Simulation summary

Within HSE06, Cd3S2Se (Immm, no. 71) is found to have a distance from cadmium to the furthest atom in its first coordination sphere of 2.829 angstrom.
Ag2HgSnSe2S2 (C2, no. 5) was studied in HSE06, where its hole effective mass (harmonic mean over directions) equals 0.274 mₑ and its mixing enthalpy with respect to I-42m Ag2HgSnS4 and I-42m Ag2HgSnSe4 equals 1.158 meV/atom.
Within HSE06, LaCoGa5 (P4/mmm) is found to have a volume of 18.4 Å3/atom.
Mn2Co3RuSn2 (Fmmm, no. 69) was studied in PBEsol, where its volume equals 13.5 Å3/atom.
Within r2SCAN, Al3N2P (P3m1, no. 156) is found to have an a-axis length of 3.335 angstrom, a cell length c of 16.52 angstrom, a crystal density of 2.920 g/cc and a nearest-neighbor distance averaged over all atoms of 1.964 angstrom.
B19 TiPd was studied in EAM (force field), where its lowest zone-center optical phonon frequency (negative if imaginary) equals 77.61 1/cm.
NbCd3 (Pm-3m, no. 221) was studied in optPBE-vdW, where its lowest zone-center optical phonon frequency (negative if imaginary) equals 97.81 1/cm.
SrRhSn (P4/nmm, no. 129) was studied in HSE06, where its elastic tensor component C33 equals 61.21 GPa, its elastic tensor component C44 equals 24.20 GPa, its Poisson's ratio (Hill) equals 0.248, its polycrystalline longitudinal elastic wave velocity v_l equals 3.784 km s⁻¹, its v_t (polycrystal) equals 2.191 km s⁻¹ and its Debye temperature Θ_D from the average sound velocity equals 245.1 K.
Within LAK, B2AlInPAs3 (Cm, no. 8) (remark: doubtful: it includes the strain energy of another functional's geometry) is found to have a mixing enthalpy with respect to Cm B2Al2PAs3 and Cm B2In2PAs3 of 8.255 meV/atom.
ordered Ag2ZnIn0.5Ga0.5 (Cmmm, no. 65) (-0.75% uniaxial strain along [001]) was studied in PET-MAD-S 1.6 (machine-learned potential) (remark: without LO-TO splitting), where its highest phonon wavenumber at q = 0 (without LO–TO splitting) equals 167 1/cm.
tetragonal Rh2CoSb was studied in HISS, where its magnetization M equals 0.66 μB per atom. Experimentally, it has a saturation moment per atom of 0.65 μB (tetragonal D0_22 Heusler, single crystal, 2 K, magnetometry).
Within rVV10, HfZrTiS6 (P3m1) (+1.5% uniaxial strain along [11-20]) is found to have an a-axis length of 3.622 angstrom, a cell length c of 17.32 angstrom, a crystal density of 4.267 g/cc and a ⟨ε_⊥⟩ of -0.250 %.
Within PBEsol+SOC, Y3PSe2 (P-3m1, no. 164) (on the lattice of Y3PS2) is found to have an electronic DOS in a window of about ±0.2 eV centered on the Fermi energy of 0.382 states/eV per atom.
YScS3 (C2/m) was studied in HSE06+D3(BJ), where its volume equals 22.1 Å3/atom.
Within r2SCAN, rhombohedral lanthanum gallate (at 15 GPa) is found to have a relative volume change of -6.619 %.
Within HSE06, Ag2AlGaSe2Te2 (C2) is found to have a volume of 27.9 Å3/atom.